{"formula": "NbRu3Al2", "sg": "Cmmm", "xc": "HSE06", "remark": "without LO-TO splitting", "highest Γ-point phonon frequency [cm⁻¹]": 355}
{"formula": "NiCu₂In", "sg": "No. 123", "xc": "PBEsol", "C13 [GPa]": 121.1, "C33 [GPa]": 190.5, "C44 [GPa]": 69.63, "Poisson's ratio (Hill)": 0.346, "longitudinal sound velocity v_l (polycrystalline) [km s⁻¹]": 4.772, "transverse wave speed c_T in a polycrystalline solid [km s⁻¹]": 2.314}
{"formula": "YIn2AlN4", "sg": "Pmm2", "xc": "HISS", "bulk modulus [GPa]": 153}
{"formula": "Al₅N₂P₂As", "sg": "No. 160", "case": "uniaxially strained by -2% along [11̄00]", "xc": "r2SCAN", "average Poisson strain [%]": 0.543}
{"formula": "Ca2CoO3", "sg": "Immm", "xc": "r2SCAN", "remark": "without LO-TO splitting", "highest Γ-point phonon frequency [cm⁻¹]": 724}
{"formula": "Ti3S3Se2Te", "sg": "R3", "case": "at 0.5 GPa", "xc": "rVV10", "lowest zone-center optical phonon frequency (negative if imaginary) [cm⁻¹]": 95.86}
{"formula": "LaSc₂Ga₂", "sg": "No. 139", "xc": "PET-OMat-S (machine-learned potential)", "lowest zone-center optical phonon frequency (negative if imaginary) [cm⁻¹]": 108.2}
{"formula": "Ir₂CoCuAl₄", "sg": "No. 21", "xc": "HSE06", "lowest zone-center optical phonon frequency (negative if imaginary) [cm⁻¹]": -587.8}
{"formula": "B1 cadmium monosulfide", "case": "biaxial ε_∥ = -1%, (001) plane", "xc": "SCAN+rVV10", "strain energy [meV per atom]": 2.714, "avg. in-plane stress (+ = tension) [GPa]": -1.710}
{"formula": "LaAuZnGa2", "sg": "I-4m2", "case": "on the lattice of LaCuZnGa2", "xc": "LDA", "D(E) averaged from about 0.2 eV below to about 0.2 eV above E_F [states/eV per atom]": 0.335}
{"formula": "TaW₂MoP₄", "sg": "No. 25", "xc": "PET-MAD-S 1.6 (machine-learned potential)", "heat of formation [eV per atom]": -0.61}
{"formula": "Ba4FeCoO6", "sg": "C2/m", "xc": "CHGNet 0.3.0 (machine-learned potential)", "bulk modulus [GPa]": 59}
{"formula": "PdCu₃", "sg": "No. 25", "xc": "PBEsol", "heat of formation [eV per atom]": -0.05}
{"formula": "La₂AlSi", "sg": "No. 26", "xc": "PBEsol", "bulk modulus [GPa]": 60}
{"formula": "SrZn2In", "sg": "F-43m", "xc": "vdW-DF3-opt2", "remark": "without LO-TO splitting", "highest Γ-point phonon frequency [cm⁻¹]": 159}
{"formula": "GeSi₇", "sg": "No. 115", "case": "biaxial ε_∥ = +1.5%, (001) plane", "xc": "r2SCAN", "calculated E_gap [eV]": 0.47}
{"formula": "Sc₆InGa₂S₃", "sg": "No. 12", "xc": "PBEsol", "bulk modulus [GPa]": 87}
{"formula": "LaAu₂Si₂", "sg": "No. 139", "expt.": "volume 19.15 Å³/atom (diffraction)", "xc": "PBEsol", "mean atomic volume [Å³ per atom]": 19.6}
{"formula": "Mo₄SiCN₂", "sg": "No. 25", "xc": "HISS", "D(E) averaged from about 0.2 eV below to about 0.2 eV above E_F [states/eV per atom]": 0.290}
{"formula": "Mg₂ZrRh₄In", "sg": "No. 123", "xc": "HSE06", "calculated E_gap [eV]": 0.00}
{"formula": "Fr₂AgGaF₆", "sg": "No. 225", "case": "(111) in-plane biaxial strain of +1.5%, no out-of-plane cell relaxation", "xc": "r2SCAN", "calculated E_gap [eV]": 3.37}
{"formula": "B3As2Sb", "sg": "I-4m2", "case": "+1% biaxial strain in the (001) plane", "xc": "PET-OMAD-S (machine-learned potential)", "strain energy [meV per atom]": 2.150, "avg. in-plane stress (+ = tension) [GPa]": 2.271}
{"formula": "Sc3In3Sn2GeAl3", "sg": "P-1", "xc": "r2SCAN", "average bond length from Ge to its 12 closest atoms [angstrom]": 3.058}
{"formula": "BaSr₃Sn₄O₁₂", "sg": "No. 123", "xc": "PBEsol", "bulk modulus [GPa]": 156}